Computed values

Ba₂GaNbO₆ [Fm-3m]
functional: r2SCAN
cell parameter a: 8.064 Å
density: 6.755 g cm⁻³
average distance from each atom to its closest neighbor: 2.175 Å
shortest Nb–X distance (X in the first shell): 2.003 Å
maximum distance from Nb to its first-shell neighbors: 2.003 Å

B₂NP [P3m1], biaxial ε_∥ = +3%, (11-20) plane
functional: r2SCAN
cell parameter a: 2.948 Å
length of lattice vector c: 5.003 Å
density: 2.999 g cm⁻³
average distance from each atom to its closest neighbor: 1.712 Å
shortest P–X distance (X in the first shell): 1.858 Å
maximum distance from P to its first-shell neighbors: 2.041 Å

MgBi2O6 [P42/mnm], +1% uniaxial strain along [001]
functional: r2SCAN
cell parameter a: 4.826 Å
length of lattice vector c: 9.859 Å
density: 7.785 g cm⁻³
average distance from each atom to its closest neighbor: 2.090 Å
shortest Mg–X distance (X in the first shell): 2.072 Å
maximum distance from Mg to its first-shell neighbors: 2.098 Å
observed: unstrained MgBi2O6 (P42/mnm): a = 4.826, c = 9.719 Å (powder)

ordered Hg₀.₂Zn₀.₈Te [I-4m2], at a pressure of 6 GPa
functional: HSE06
cell parameter a: 4.247 Å
length of lattice vector c: 30.21 Å
density: 6.704 g cm⁻³
average distance from each atom to its closest neighbor: 2.591 Å
shortest Hg–X distance (X in the first shell): 2.727 Å
maximum distance from Hg to its first-shell neighbors: 2.727 Å

RbAsF₄ [C2]
functional: PBEsol
cell parameter a: 8.003 Å
unit-cell edge length b: 4.722 Å
length of lattice vector c: 6.479 Å
density: 3.455 g cm⁻³
average distance from each atom to its closest neighbor: 2.013 Å
mean F NN distance: 1.858 Å

Pd₄Se [P-42₁c], biaxial ε_∥ = -1%, (001) plane
functional: r2SCAN
cell parameter a: 5.219 Å
length of lattice vector c: 5.776 Å
density: 10.65 g cm⁻³
average distance from each atom to its closest neighbor: 2.456 Å
shortest Se–X distance (X in the first shell): 2.456 Å
maximum distance from Se to its first-shell neighbors: 2.519 Å
observed: unstrained Pd4Se (P-421c): a = 5.23, c = 5.646 Å, density 10.74 g/cm³ (pycnometry)

Au₂N₂C₂SO [Pm], biaxial ε_∥ = +2%, (001) plane
functional: HSE06+D3
cell parameter a: 3.692 Å
unit-cell edge length b: 6.586 Å
length of lattice vector c: 6.455 Å
density: 5.252 g cm⁻³
average distance from each atom to its closest neighbor: 1.447 Å
shortest S–X distance (X in the first shell): 1.555 Å

ordered CdS₀.₄Se₀.₆ [R3m], biaxial ε_∥ = -1%, (0001) plane
functional: HSE06
cell parameter a: 4.226 Å
length of lattice vector c: 52.81 Å
density: 5.264 g cm⁻³
average distance from each atom to its closest neighbor: 2.590 Å
shortest Cd–X distance (X in the first shell): 2.544 Å
maximum distance from Cd to its first-shell neighbors: 2.657 Å

Ba₂AuP [R-3m]
functional: r2SCAN
cell parameter a: 4.705 Å
length of lattice vector c: 22.98 Å
density: 5.683 g cm⁻³
average distance from each atom to its closest neighbor: 3.262 Å

Rb₂ZnGeSe₄ [I-42m]
functional: HSE06
cell parameter a: 8.357 Å
length of lattice vector c: 6.658 Å
density: 4.462 g cm⁻³
average distance from each atom to its closest neighbor: 2.635 Å

SrCa2LaNi [P4/mmm]
functional: r2SCAN
cell parameter a: 5.849 Å
length of lattice vector c: 5.329 Å
density: 3.328 g cm⁻³
average distance from each atom to its closest neighbor: 3.027 Å
average distance from Sr to its 12 nearest neighbors: 4.016 Å

Pd5Sn [C2/m], -3% biaxial strain in the (010) plane
functional: r2SCAN
cell parameter a: 8.427 Å
unit-cell edge length b: 4.207 Å
length of lattice vector c: 5.406 Å
density: 11.78 g cm⁻³
average distance from each atom to its closest neighbor: 2.680 Å
shortest Pd–X distance (X in the first shell): 2.673 Å

SnGe3C2 [P3m1], at 2.5 GPa
functional: r2SCAN
cell parameter a: 3.579 Å
length of lattice vector c: 8.973 Å
density: 6.015 g cm⁻³
average distance from each atom to its closest neighbor: 2.037 Å
shortest Ge–X distance (X in the first shell): 1.963 Å
maximum distance from Ge to its first-shell neighbors: 2.150 Å

TeSe₂ [R-3m], biaxial ε_∥ = +3%, (0001) plane
functional: r²SCAN+D3(BJ)
cell parameter a: 4.052 Å
length of lattice vector c: 18.21 Å
density: 5.493 g cm⁻³
average distance from each atom to its closest neighbor: 2.839 Å
shortest Te–X distance (X in the first shell): 2.839 Å
maximum distance from Te to its first-shell neighbors: 2.839 Å

FrRb₂TaO₄ [I-42m], biaxial ε_∥ = -2%, (001) plane
functional: r2SCAN
cell parameter a: 6.691 Å
length of lattice vector c: 8.502 Å
density: 5.574 g cm⁻³
average distance from each atom to its closest neighbor: 2.264 Å
shortest Rb–X distance (X in the first shell): 2.729 Å
maximum distance from Rb to its first-shell neighbors: 2.729 Å

CuAl2-type Zr₂Ni, +2.25% [110] uniaxial strain
functional: r2SCAN
cell parameter a: 6.486 Å
length of lattice vector c: 5.229 Å
density: 7.287 g cm⁻³
average distance from each atom to its closest neighbor: 2.708 Å
shortest Zr–X distance (X in the first shell): 2.725 Å
maximum distance from Zr to its first-shell neighbors: 3.492 Å
observed: unstrained Zr2Ni (I4/mcm): density 7.234 g/cm³ (single crystal, 293 K); unstrained Zr2Ni (I4/mcm): a = 6.49, c = 5.252 Å